{"compound": "tetragonal InAuSe₂", "space_group": "I4/mcm", "method": "RPBE", "remark": "doubtful", "density of states within about 0.2 eV of the Fermi level [states/eV per atom]": 0.171}
{"compound": "monoclinic SnZrSe₄", "space_group": "P2/m", "method": "PBE+D3(BJ)", "density of states within about 0.2 eV of the Fermi level [states/eV per atom]": 0.237}
{"compound": "orthorhombic BaGe", "space_group": "Cmcm", "method": "PBE+SOC", "density of states within about 0.2 eV of the Fermi level [states/eV per atom]": 0.315, "mean Fermi velocity [10⁵ m/s]": 3.566}
{"compound": "trigonal AlInNSb", "space_group": "P3m1", "method": "r²SCAN", "density of states within about 0.2 eV of the Fermi level [states/eV per atom]": 0.189}
{"compound": "tetragonal NiPtGeSi", "space_group": "P4mm", "system": "+4.5% equibiaxial strain in (010)", "method": "GGA-PBEsol", "density of states within about 0.2 eV of the Fermi level [states/eV per atom]": 0.315}
{"compound": "cubic CdKI₃", "space_group": "Pm3̄m", "method": "GGA-PBEsol", "density of states within about 0.2 eV of the Fermi level [states/eV per atom]": 0.362}
{"compound": "D022 GaMn₃", "method": "r²SCAN", "density of states within about 0.2 eV of the Fermi level [states/eV per atom]": 0.544, "mean Fermi velocity [10⁵ m/s]": 3.542, "spin polarisation near the Fermi level [%]": -59.76, "largest spin moment on one atom [μB]": 3.379, "measured": "ordered moment = 2 μB (powder, for Mn, neutron diffraction)"}
{"compound": "Ge4S4Te3Se", "system": "sheet", "method": "LDA", "density of states within about 0.2 eV of the Fermi level [states/eV per atom]": 0.491}
{"compound": "orthorhombic AlInMn₄B₄", "space_group": "Cmmm", "method": "GGA-PBEsol", "remark": "doubtful: it relaxed to a cell whose proportions differ from the given one's by over 8%", "density of states within about 0.2 eV of the Fermi level [states/eV per atom]": 0.692, "spin polarisation near the Fermi level [%]": 13.46, "largest spin moment on one atom [μB]": 0.277}
{"compound": "orthorhombic NbTiHf₂N₄", "space_group": "Pmmm", "method": "RPBE", "density of states within about 0.2 eV of the Fermi level [states/eV per atom]": 0.385}
{"compound": "cubic Au", "space_group": "Fm3̄m", "method": "r²SCAN", "density of states within about 0.2 eV of the Fermi level [states/eV per atom]": 0.269, "mean Fermi velocity [10⁵ m/s]": 14.18}
{"compound": "B2 AlRu", "space_group": "Pm3̄m", "system": "pressurized to 12 GPa", "method": "GGA-PBE", "density of states within about 0.2 eV of the Fermi level [states/eV per atom]": 0.753, "mean Fermi velocity [10⁵ m/s]": 5.805}
{"compound": "HfCrN2", "space_group": "P-6m2", "method": "r2SCAN+rVV10", "density of states within about 0.2 eV of the Fermi level [states/eV per atom]": 0.314, "mean Fermi velocity [10⁵ m/s]": 2.817, "spin polarisation near the Fermi level [%]": 57.97, "largest spin moment on one atom [μB]": 2.685}
{"compound": "orthorhombic CoAgFe₂", "space_group": "Cmmm", "method": "GGA-PBE", "density of states within about 0.2 eV of the Fermi level [states/eV per atom]": 0.538, "spin polarisation near the Fermi level [%]": -45.18, "largest spin moment on one atom [μB]": 2.755}
{"compound": "monoclinic PtNi₃Si₄", "space_group": "Pm", "system": "+2.4% uniaxial deformation along [001]", "method": "GGA-PBEsol", "density of states within about 0.2 eV of the Fermi level [states/eV per atom]": 0.315, "energy relative to the unstrained cell [meV/atom]": 3.433, "uniaxial stress, positive in tension [GPa]": 3.458}
{"compound": "rhombohedral Ge₄Si₃C₃", "space_group": "R3m", "system": "pressurized to 3 GPa", "method": "rev-vdW-DF2", "density of states within about 0.2 eV of the Fermi level [states/eV per atom]": 0.246}